Computed values

compound & space group & case & theory & remark & result & expt. \\
\hline
Sr2IrGe & R3m & - & PBEsol & - & stiffness matrix element C33 29.45 GPa; stiffness matrix element C44 3.07 GPa; Poisson's ratio (Hill) 0.342 & - \\
tetragonal Ag$_8$Ni & I4/mmm, tetragonal & - & HSE06 & - & stiffness matrix element C33 115.0 GPa; stiffness matrix element C44 53.20 GPa; Poisson's ratio (Hill) 0.353; polycrystalline longitudinal sound velocity 3.691 km s⁻¹; isotropic aggregate V$_S$ 1.758 km s⁻¹; Θ$_D$ (elastic) 229.6 K & - \\
hexagonal NiO$_2$ & P6$_3$mc, hexagonal & - & rVV10 & - & stiffness matrix element C33 52.59 GPa; stiffness matrix element C44 10.98 GPa; Poisson's ratio (Hill) 0.264 & - \\
trigonal BS & P$\bar{3}$m1, trigonal & - & HSE06+D3 & - & stiffness matrix element C33 25.19 GPa; stiffness matrix element C44 3.01 GPa; Poisson's ratio (Hill) 0.208 & - \\
CsZn4P2As & P4/mmm, #123 & - & r2SCAN & - & stiffness matrix element C33 60.73 GPa; stiffness matrix element C44 21.35 GPa; Poisson's ratio (Hill) 0.241; polycrystalline longitudinal sound velocity 3.939 km s⁻¹; isotropic aggregate V$_S$ 2.300 km s⁻¹; Θ$_D$ (elastic) 270.9 K & - \\
tetragonal Hf$_6$Ga$_2$C & P4/mmm, tetragonal & on the lattice of Ti6Ga2C & r2SCAN & - & stiffness matrix element C33 334.6 GPa; stiffness matrix element C44 126.4 GPa; Poisson's ratio (Hill) 0.301; polycrystalline longitudinal sound velocity 5.323 km s⁻¹; isotropic aggregate V$_S$ 2.840 km s⁻¹; Θ$_D$ (elastic) 381.7 K & - \\
trigonal ordered ZnS$_{0.25}$Se$_{0.75}$ & P3m1, trigonal & - & PBEsol & - & stiffness matrix element C33 130.2 GPa; stiffness matrix element C44 24.19 GPa; Poisson's ratio (Hill) 0.312; polycrystalline longitudinal sound velocity 4.575 km s⁻¹; isotropic aggregate V$_S$ 2.392 km s⁻¹; Θ$_D$ (elastic) 286.0 K & - \\
tetragonal Sc$_3$Ir$_2$Zn & P4/mmm, tetragonal & - & PBEsol & - & stiffness matrix element C33 176.8 GPa; stiffness matrix element C44 83.86 GPa; Poisson's ratio (Hill) 0.281; polycrystalline longitudinal sound velocity 4.815 km s⁻¹; isotropic aggregate V$_S$ 2.659 km s⁻¹; Θ$_D$ (elastic) 344.4 K & - \\
rhombohedral YSc$_3$O$_6$ & R$\bar{3}$, rhombohedral & - & r2SCAN & - & stiffness matrix element C33 202.6 GPa; stiffness matrix element C44 61.74 GPa; Poisson's ratio (Hill) 0.267; polycrystalline longitudinal sound velocity 7.922 km s⁻¹; isotropic aggregate V$_S$ 4.466 km s⁻¹; Θ$_D$ (elastic) 625.3 K & - \\
RhAl5 & P4/mmm & - & r2SCAN & - & stiffness matrix element C33 148.5 GPa; stiffness matrix element C44 51.67 GPa; Poisson's ratio (Hill) 0.312; polycrystalline longitudinal sound velocity 6.439 km s⁻¹; isotropic aggregate V$_S$ 3.365 km s⁻¹; Θ$_D$ (elastic) 452.6 K & - \\
Y4CGe2 & I4/mmm & - & PBEsol & - & stiffness matrix element C33 174.0 GPa; stiffness matrix element C44 39.49 GPa; Poisson's ratio (Hill) 0.228; polycrystalline longitudinal sound velocity 5.369 km s⁻¹; isotropic aggregate V$_S$ 3.186 km s⁻¹; Θ$_D$ (elastic) 368.8 K & - \\
rutile HfO$_2$ & - & - & r2SCAN & - & stiffness matrix element C33 506.7 GPa; stiffness matrix element C44 113.2 GPa; Poisson's ratio (Hill) 0.294 & HfO2 (phase not stated): Poisson's ratio = 0.2 \\
hexagonal SiP$_2$O$_7$ & P6$_3$/m, hexagonal & - & PBEsol & - & stiffness matrix element C33 342.1 GPa; stiffness matrix element C44 45.03 GPa; Poisson's ratio (Hill) 0.182; polycrystalline longitudinal sound velocity 7.862 km s⁻¹; isotropic aggregate V$_S$ 4.902 km s⁻¹; Θ$_D$ (elastic) 708.0 K & - \\
trigonal RuCoCu$_2$Al$_6$ & P3m1, trigonal & - & r2SCAN & - & stiffness matrix element C33 294.4 GPa; stiffness matrix element C44 80.83 GPa; Poisson's ratio (Hill) 0.245; polycrystalline longitudinal sound velocity 6.920 km s⁻¹; isotropic aggregate V$_S$ 4.020 km s⁻¹; Θ$_D$ (elastic) 544.7 K & - \\
rhombohedral Ca$_2$AuO$_2$Cl & R$\bar{3}$m, rhombohedral & - & PBEsol & - & stiffness matrix element C33 114.4 GPa; stiffness matrix element C44 16.98 GPa; Poisson's ratio (Hill) 0.346; polycrystalline longitudinal sound velocity 4.307 km s⁻¹; isotropic aggregate V$_S$ 2.092 km s⁻¹; Θ$_D$ (elastic) 264.4 K & - \\
MgCoGa & P4/nmm & - & HSE06 & - & stiffness matrix element C33 120.0 GPa; stiffness matrix element C44 14.67 GPa; Poisson's ratio (Hill) 0.298; polycrystalline longitudinal sound velocity 4.847 km s⁻¹; isotropic aggregate V$_S$ 2.600 km s⁻¹; Θ$_D$ (elastic) 343.9 K & - \\
Ti5Se4 & I4/m & - & r2SCAN & - & stiffness matrix element C33 167.8 GPa; stiffness matrix element C44 62.18 GPa; Poisson's ratio (Hill) 0.286; polycrystalline longitudinal sound velocity 5.163 km s⁻¹; isotropic aggregate V$_S$ 2.826 km s⁻¹; Θ$_D$ (elastic) 356.7 K & - \\
RbBiS2 & R-3m & - & PBEsol & - & stiffness matrix element C33 69.34 GPa; stiffness matrix element C44 26.87 GPa; Poisson's ratio (Hill) 0.262; polycrystalline longitudinal sound velocity 3.716 km s⁻¹; isotropic aggregate V$_S$ 2.111 km s⁻¹; Θ$_D$ (elastic) 230.1 K & - \\
AuAg4 & I4/mmm & - & PBEsol & - & stiffness matrix element C33 155.1 GPa; stiffness matrix element C44 50.73 GPa; Poisson's ratio (Hill) 0.379; polycrystalline longitudinal sound velocity 3.745 km s⁻¹; isotropic aggregate V$_S$ 1.653 km s⁻¹; Θ$_D$ (elastic) 217.3 K & - \\
CO2 & P42/mnm & at 4 GPa & r2SCAN+D3(BJ) & - & stiffness matrix element C33 48.60 GPa; stiffness matrix element C44 19.66 GPa; Poisson's ratio (Hill) 0.349 & CO2 (Pa-3) at ambient pressure: Poisson's ratio = 0.26 (80 K) \\
tetragonal ordered Ge$_{0.2}$Si$_{0.8}$ & I4$_1$/amd, tetragonal & - & LDA & - & stiffness matrix element C33 157.7 GPa; stiffness matrix element C44 77.36 GPa; Poisson's ratio (Hill) 0.217; theoretical Vickers hardness (H$_v$, empirical model) 9.760 GPa; polycrystalline longitudinal sound velocity 7.621 km s⁻¹; isotropic aggregate V$_S$ 4.583 km s⁻¹ & Ge0.2Si0.8 (alloy, Fd-3m): Poisson's ratio = 0.235 (polycrystal, n-type, ball milled and hot pressed), nanoindentation hardness = 13.7 GPa (polycrystal, n-type, ball milled, spark plasma sintered) \\
tetragonal Cu$_7$Pb & I4/mmm, tetragonal & - & HSE06 & doubtful: it relaxed to a cell whose proportions differ from the given one's by over 8% & stiffness matrix element C33 105.9 GPa; stiffness matrix element C44 51.78 GPa; Poisson's ratio (Hill) 0.420; polycrystalline longitudinal sound velocity 3.597 km s⁻¹; isotropic aggregate V$_S$ 1.334 km s⁻¹; Θ$_D$ (elastic) 188.3 K & - \\
trigonal PtGe$_4$ & P3$_1$21, trigonal & - & r2SCAN & - & stiffness matrix element C33 185.8 GPa; stiffness matrix element C44 63.35 GPa; Poisson's ratio (Hill) 0.258; polycrystalline longitudinal sound velocity 4.518 km s⁻¹; isotropic aggregate V$_S$ 2.579 km s⁻¹; Θ$_D$ (elastic) 325.5 K & - \\
trigonal KPtO$_6$I & P312, trigonal & - & r2SCAN & - & stiffness matrix element C33 50.28 GPa; stiffness matrix element C44 16.99 GPa; Poisson's ratio (Hill) 0.295; polycrystalline longitudinal sound velocity 4.296 km s⁻¹; isotropic aggregate V$_S$ 2.315 km s⁻¹; Θ$_D$ (elastic) 308.3 K & - \\
trigonal PdRu & P$\bar{3}$m1, trigonal & - & r2SCAN & - & stiffness matrix element C33 390.1 GPa; stiffness matrix element C44 50.56 GPa; Poisson's ratio (Hill) 0.347; polycrystalline longitudinal sound velocity 5.399 km s⁻¹; isotropic aggregate V$_S$ 2.613 km s⁻¹; Θ$_D$ (elastic) 361.1 K & - \\
tetragonal Ti$_3$Fe$_2$Ag & P4/mmm, tetragonal & - & r2SCAN & - & stiffness matrix element C33 206.5 GPa; stiffness matrix element C44 73.62 GPa; Poisson's ratio (Hill) 0.304; polycrystalline longitudinal sound velocity 5.985 km s⁻¹; isotropic aggregate V$_S$ 3.174 km s⁻¹; Θ$_D$ (elastic) 436.1 K & - \\
tetragonal Ni$_5$Au$_2$Sb & I4/mmm, tetragonal & - & PBEsol & - & stiffness matrix element C33 220.9 GPa; stiffness matrix element C44 93.42 GPa; Poisson's ratio (Hill) 0.370; polycrystalline longitudinal sound velocity 4.585 km s⁻¹; isotropic aggregate V$_S$ 2.082 km s⁻¹; Θ$_D$ (elastic) 296.6 K & - \\
trigonal NbTeSe & P$\bar{3}$m1, trigonal & - & rVV10 & - & stiffness matrix element C33 45.06 GPa; stiffness matrix element C44 13.29 GPa; Poisson's ratio (Hill) 0.263 & - \\
tetragonal LaSc$_2$ZnN & P4/mmm, tetragonal & - & PBEsol+U+D3(BJ) & - & stiffness matrix element C33 216.1 GPa; stiffness matrix element C44 44.27 GPa; Poisson's ratio (Hill) 0.258; polycrystalline longitudinal sound velocity 5.604 km s⁻¹; isotropic aggregate V$_S$ 3.199 km s⁻¹; Θ$_D$ (elastic) 398.4 K & - \\
tetragonal Ba$_2$AsH & P4/nmm, tetragonal & - & HSE06 & - & stiffness matrix element C33 91.43 GPa; stiffness matrix element C44 14.17 GPa; Poisson's ratio (Hill) 0.271; polycrystalline longitudinal sound velocity 3.465 km s⁻¹; isotropic aggregate V$_S$ 1.943 km s⁻¹; Θ$_D$ (elastic) 210.4 K & - \\
tetragonal Ni$_5$PbGe & P4/mmm, tetragonal & - & HSEsol & - & stiffness matrix element C33 261.7 GPa; stiffness matrix element C44 85.22 GPa; Poisson's ratio (Hill) 0.323; polycrystalline longitudinal sound velocity 5.122 km s⁻¹; isotropic aggregate V$_S$ 2.621 km s⁻¹; Θ$_D$ (elastic) 374.5 K & - \\
tetragonal TaPt$_2$Al$_5$ & I4/mmm, tetragonal & on the lattice of TaNi2Al5 & r2SCAN & - & stiffness matrix element C33 333.0 GPa; stiffness matrix element C44 145.8 GPa; Poisson's ratio (Hill) 0.319; polycrystalline longitudinal sound velocity 5.936 km s⁻¹; isotropic aggregate V$_S$ 3.060 km s⁻¹; Θ$_D$ (elastic) 426.0 K & - \\